[r2SCAN] Ag₃Ti₂ (space group #139): net magnetic moment μ = 0.45 Bohr magnetons per atom
[PBEsol+U] tetragonal perovskite TiBaO₃: one-third of the trace of the high-frequency dielectric tensor = 5.737, n_avg (long-wavelength limit, mean over directions) = 2.395, birefringence n∥ − n⊥ relative to the optic axis = -0.124; vs expt.: electronic permittivity = 5.76 (square of refractive index), refractive index = 2.39 (single crystal, wavelength not explicitly stated), size of the birefringence = 0.07 (single crystal)
[PET-MAD-S 1.6 (machine-learned potential)] AuPd₂Nb (space group #166): volume per atom = 16.6 Å³ per atom
[HSE06] Ni₂Pt₃ (space group #2), non-spin-polarized: electronic DOS in a window of about ±0.2 eV centered on the Fermi energy = 0.824 states/eV per atom, energy with respect to the ferromagnetically initialized state = 821.1 meV per Ni atom
[MACE-MPA-0 (machine-learned potential)] CuAg₅ (space group #123): elastic constant C44 = 44.50 GPa, Hill-averaged Poisson ratio = 0.356, vL (polycrystal) = 3.556 km s⁻¹, aggregate shear-wave velocity VS = 1.679 km s⁻¹, Debye temperature from elastic constants = 218.6 K
[r2SCAN] In₃BP₄ (space group #44), -2.4% (001) biaxial strain: volume per atom = 22.3 Å³ per atom
[r²SCAN+D3(BJ)] PtHfS₄ (space group #1), at 6 GPa: longest center-to-vertex distance in the Hf coordination polyhedron = 2.562 Å, relative volume variation = -11.23 %
[r²SCAN+rVV10] C₅RuSe₅ (space group #15): volume per atom = 25.4 Å³ per atom
[HSE06] Pd₄Mn₃ (space group #12) (remark: not the ground state): enthalpy of formation = -0.52 eV/atom
[PET-OMat-S (machine-learned potential)] LaCuSTe (space group R-3m): elastic constant C44 = 7.24 GPa, Hill-averaged Poisson ratio = 0.397, vL (polycrystal) = 3.562 km s⁻¹, aggregate shear-wave velocity VS = 1.472 km s⁻¹, Debye temperature from elastic constants = 167.3 K
[HSE06+D3(BJ)] ordered In₀.₅Ga₀.₅S₀.₂₅Te₀.₇₅ (space group #156): calculated smallest valence-to-conduction band gap at the same k-point = 0.992 eV
[HSE06] SrWO4 (space group I41/amd), on the lattice of BaWO4: K0 = 28 GPa; vs expt.: unstrained SrWO4 (scheelite, I41/a): bulk modulus = 63 GPa (powder, ADXRD in diamond-anvil cell)
[r2SCAN] Ga₂S₂Te (space group #109), -0.5% [100] uniaxial strain: volume per atom = 25.9 Å³ per atom
[r2SCAN] Rh₂Ta (space group #141): enthalpy of formation = -0.62 eV/atom
[HSE06+D3] C₈H₂₀AuF₆N₄P (space group #12), at 3 GPa: calculated bandgap energy = 4.64 eV
[r2SCAN] HfCoGe (space group Pnma): lattice parameter along the a axis = 6.446 Å, lattice constant b = 3.887 Å, unit cell dimension c = 7.126 Å, density = 11.53 g/cm3, average nearest-neighbour interatomic distance = 2.487 Å, shortest center-to-vertex distance in the Hf coordination polyhedron = 2.715 Å